1. As3 Ga3 Te1 Zn1 in R3m: HSE06 calculated band-gap energy 1.1 eV
2. chalcopyrite AgAlS<sub>2</sub>: evGW0 calculated band-gap energy 3.7 eV [experimental value: band gap 3.13 eV (chalcopyrite)]
3. Ba1 Li2 S2 in I4/mmm: HSE06 calculated band-gap energy 3.0 eV
4. Lu2 S3 in R-3m: HSE06 calculated band-gap energy 3.0 eV [experimental value: Lu2 S3 (R-3c): band gap 3.2 eV]
5. ordered BeTe<sub>0.25</sub>S<sub>0.75</sub> in Pmc2<sub>1</sub>: HSE06 calculated band-gap energy 3.7 eV
6. SrPbSe2 in R-3m: HSE06 with spin-orbit coupling calculated band-gap energy 1.6 eV
7. Sn2SeS3 in R-3m: HSE06 calculated band-gap energy 1.5 eV
8. Cd2 Pd5 Th1 in Pbam: r2SCAN calculated band-gap energy 0.0 eV